r2SCAN run on BiCuO2 (Pma2, #28) finished: lattice constant a = 4.762 Å, lattice constant b = 6.537 Å, density = 7.627 g/cm³, mean distance to the nearest neighbour = 1.970 Å
r2SCAN run on Ni2TiSi6 (Immm, #71), -1% biaxial strain in the (010) plane finished: lattice constant a = 3.611 Å, lattice constant b = 6.564 Å, lattice constant c = 10.54 Å, density = 4.437 g/cm³, mean distance to the nearest neighbour = 2.375 Å, shortest distance from Si to its first shell of neighbours = 2.323 Å
r2SCAN run on SnK2I6 (Fm-3m, #225) finished: lattice constant a = 11.63 Å, density = 4.048 g/cm³, mean distance to the nearest neighbour = 3.147 Å, shortest distance from Sn to another atom = 2.871 Å
r2SCAN+rVV10 run on carbon bisulfide (P4_2/mnm, #136), at 0.5 GPa finished: lattice constant a = 5.094 Å, lattice constant c = 5.710 Å, density = 1.707 g/cm³, mean distance to the nearest neighbour = 1.551 Å, shortest distance from C to its first shell of neighbours = 1.551 Å, longest distance from C to its first shell of neighbours = 1.551 Å [lab value: CS2 (phase not stated) at ambient pressure: density 1.5539 g/cm³ (157.5 K)]
r2SCAN run on LuY2La3O9 (P3m1, #156) finished: lattice constant a = 3.791 Å, lattice constant c = 17.87 Å, density = 6.823 g/cm³, mean distance to the nearest neighbour = 2.333 Å, shortest distance from Y to its first shell of neighbours = 2.246 Å
HSE06+D3 run on C10H14MgN4O8 (P-1, #2), at 1 GPa finished: lattice constant a = 5.166 Å, lattice constant b = 7.053 Å, lattice constant c = 9.495 Å, density = 1.745 g/cm³, mean distance to the nearest neighbour = 1.140 Å, shortest distance from N to its first shell of neighbours = 1.311 Å
HSE06 run on ordered Cd0.5Zn0.5Te (P-4m2, #115) finished: lattice constant a = 4.478 Å, lattice constant c = 6.390 Å, density = 5.612 g/cm³, mean distance to the nearest neighbour = 2.717 Å, shortest distance from Cd to its first shell of neighbours = 2.823 Å, longest distance from Cd to its first shell of neighbours = 2.823 Å
HSE06+D3 run on BTe3O3F15 (P63/m), -1.5% biaxial strain in the (0001) plane finished: lattice constant a = 9.029 Å, lattice constant c = 9.048 Å, density = 3.778 g/cm³, mean distance to the nearest neighbour = 1.746 Å, shortest distance from Te to its first shell of neighbours = 1.828 Å, longest distance from Te to its first shell of neighbours = 1.874 Å [lab value: unstrained BTe3O3F15 (P63/m): a = 9.218, c = 9.207 Å (diffraction)]
r2SCAN run on In2ZnNb3 (P4/mmm, #123), at 9 GPa finished: lattice constant a = 2.877 Å, lattice constant c = 12.50 Å, density = 9.211 g/cm³, mean distance to the nearest neighbour = 2.808 Å, shortest distance from Zn to its first shell of neighbours = 2.739 Å, longest distance from Zn to its first shell of neighbours = 2.877 Å
HSE06 run on MnK2GeF6 (R-3, #148), +1% biaxial strain in the (0001) plane finished: lattice constant a = 6.170 Å, lattice constant c = 14.57 Å, density = 3.316 g/cm³, mean distance to the nearest neighbour = 2.262 Å, shortest distance from F to its first shell of neighbours = 2.127 Å, longest distance from F to its first shell of neighbours = 2.237 Å
r2SCAN run on yttrium dodecaboride (Fm-3m, #225) finished: lattice constant a = 7.492 Å, density = 3.453 g/cm³, mean distance to the nearest neighbour = 1.801 Å [lab value: a = 7.468 Å (cubic), density 3.444 g/cm³ (UB12 type)]
r2SCAN run on SnGe2SSe2 (Imm2, #44) finished: lattice constant a = 3.897 Å, lattice constant b = 5.749 Å, lattice constant c = 12.96 Å, density = 5.194 g/cm³, mean distance to the nearest neighbour = 2.619 Å
PBEsol run on Co4NiPt4Cu (Cm), at 3 GPa finished: lattice constant a = 15.79 Å, lattice constant b = 2.642 Å, lattice constant c = 6.173 Å, density = 15.15 g/cm³, mean distance to the nearest neighbour = 2.477 Å, shortest distance from Ni to its first shell of neighbours = 2.518 Å
r2SCAN run on Hf3Sr4O10 (I4/mmm, #139), +1% biaxial strain in the (110) plane finished: lattice constant a = 4.105 Å, lattice constant c = 29.39 Å, density = 7.014 g/cm³, mean distance to the nearest neighbour = 2.201 Å, shortest distance from Hf to its first shell of neighbours = 2.053 Å, longest distance from Hf to its first shell of neighbours = 2.095 Å
PBEsol run on Bi2SmO4Cl (P4/mmm, #123) finished: lattice constant a = 3.872 Å, lattice constant c = 8.910 Å, density = 8.301 g/cm³, mean distance to the nearest neighbour = 2.391 Å [lab value: a = 3.887, c = 8.95 Å]
r2SCAN+D3(BJ) run on C18H12N2S2 (P-1), at 4 GPa (remark: doubtful: the cell's symmetry or starting geometry may have kept it from a lower structure) finished: lattice constant a = 3.335 Å, lattice constant b = 7.337 Å, lattice constant c = 12.37 Å, density = 1.792 g/cm³, shortest distance from S to its first shell of neighbours = 1.663 Å, longest distance from S to its first shell of neighbours = 1.663 Å
HSE06 run on Ba3SSe2 (P-3m1) finished: lattice constant a = 4.633 Å, lattice constant c = 11.36 Å, density = 4.735 g/cm³, mean distance to the nearest neighbour = 3.265 Å, shortest distance from Se to its first shell of neighbours = 3.300 Å, longest distance from Se to its first shell of neighbours = 3.301 Å
r2SCAN+rVV10 run on BiCrBr6 (C2) finished: lattice constant a = 6.800 Å, lattice constant b = 11.82 Å, lattice constant c = 6.588 Å, density = 4.940 g/cm³, mean distance to the nearest neighbour = 2.564 Å, β of the conventional cell = 109.9 °
r2SCAN+rVV10 run on C4H10Cl2N10Zn (C2/c, #15), at 16 GPa finished: lattice constant a = 11.25 Å, lattice constant b = 8.497 Å, lattice constant c = 9.800 Å, density = 2.689 g/cm³, mean distance to the nearest neighbour = 1.232 Å, shortest distance from Zn to its first shell of neighbours = 1.925 Å [lab value: C4H10Cl2N10Zn (C2/c): a = 13.358, b = 9.694, c = 10.999 Å (single crystal, 120 K, single-crystal X-ray diffraction, on the paper's own axes)]
r2SCAN run on Sc4P3S (Cmmm, #65) finished: lattice constant a = 7.490 Å, lattice constant b = 10.58 Å, lattice constant c = 3.739 Å, density = 3.416 g/cm³, mean distance to the nearest neighbour = 2.632 Å
HSE06 run on Zn3MgCdO5 (P1, #1), +2.4% uniaxial strain along [010] finished: lattice constant a = 4.651 Å, lattice constant b = 5.853 Å, lattice constant c = 5.672 Å, density = 5.341 g/cm³, mean distance to the nearest neighbour = 2.003 Å, shortest distance from O to its first shell of neighbours = 1.969 Å
r2SCAN run on NbW4Mo2 (Cm), +3% biaxial strain in the (001) plane finished: lattice constant a = 18.86 Å, lattice constant b = 4.634 Å, lattice constant c = 2.691 Å, density = 14.49 g/cm³, mean distance to the nearest neighbour = 2.691 Å, shortest distance from W to its first shell of neighbours = 2.691 Å
r2SCAN run on IrTiHf2O8 (C2/m, #12) finished: lattice constant a = 9.402 Å, lattice constant b = 6.297 Å, lattice constant c = 4.702 Å, density = 8.652 g/cm³, mean distance to the nearest neighbour = 1.991 Å, β of the conventional cell = 90.58 °
r2SCAN run on AlGa5N3As3 (P3m1, #156), -1.2% biaxial strain in the (0001) plane finished: lattice constant a = 3.526 Å, lattice constant c = 18.09 Å, density = 5.477 g/cm³, mean distance to the nearest neighbour = 2.085 Å, shortest distance from N to its first shell of neighbours = 1.954 Å, longest distance from N to its first shell of neighbours = 2.103 Å